Calculated properties

Compound, Symmetry, System, measured, Functional, Remark, Result
Al, -, -, volume = 16.41 Å³/atom (diffraction), DFT (r2SCAN), -, atomic volume 16 Å^3/atom
ordered GaP0.25As0.5Sb0.25, "P3m1, trigonal", "substitutional C on the P site (CP), 1 in every 4 substituted", -, PBE+D3, doubtful: it includes the strain energy of another functional's geometry, substitution energy 2.7 eV
O1 Zn1, -, "(10-10) face, 11.4 Å slab", -, DFT (LDA), doubtful: it includes the strain energy of another functional's geometry, surface formation energy 1.1 J/m²
Nb1 Pt2, "Immm, orthorhombic", "(010) face, 4.0 Å slab", -, DFT (PBE), -, work function φ 5.4 eV
ordered In0.5Al0.5N, "P3m1, trigonal", "(11-20) face, 8.2 Å slab", "In0.5Al0.5N (alloy, wurtzite, P63mc): optical gap = 2.56 eV (film, sputtered on sapphire, degenerate n-type 10^20-10^21 cm-3, Burstein-Moss shifted)", PBE0@PBE, -, computed smallest direct gap 2.835 eV
MnAlGe, -, "(001) film, about 12 Å thick", -, DFT (PBEsol), -, mean density of states in a window of roughly ±0.2 eV centred on EF 0.517 states/eV per atom; electron spin polarization in an energy window around EF -8.04 %; maximum local spin moment 1.970 μB
Ge3 Si1 Sn2, "P3m1, trigonal", "(11-20) face, slab thickness 6.4 Å, H-passivated", -, PET-OMAD-S (machine-learned potential), -, surface energy referenced to the bulk and molecular H2 0.290 J/m²
Al2 Cl3 Ga2 P3, "C2, monoclinic", -, -, DFT (PBEsol), -, directionally averaged hole effective mass (harmonic mean) 0.545 m₀; Voigt–Reuss–Hill shear modulus 29.77 GPa; VRH Young's modulus 77.03 GPa; Poisson's ratio from the Hill-averaged bulk and shear moduli 0.294; longitudinal sound velocity vl (polycrystalline) 5.576 km s⁻¹
ordered CdSe0.5Te0.5, "P3m1, trigonal", "(11-20) face, 9.1 Å slab", -, HSEsol, -, computed smallest direct gap 2.196 eV
Ag1 C1 Li1 O3, "P21, monoclinic", -, -, PBE+D3, doubtful: it includes the strain energy of another functional's geometry, formation enthalpy -1.3 eV per atom
Cr1 F6 Li2, "P42/mnm, tetragonal", -, -, DFT (PBEsol), -, maximum local spin moment 1.607 μB
cubic LiI, -, "(110) face, 6.4 Å slab", -, PET-OMAD-S (machine-learned potential), -, surface formation energy 0.3 J/m²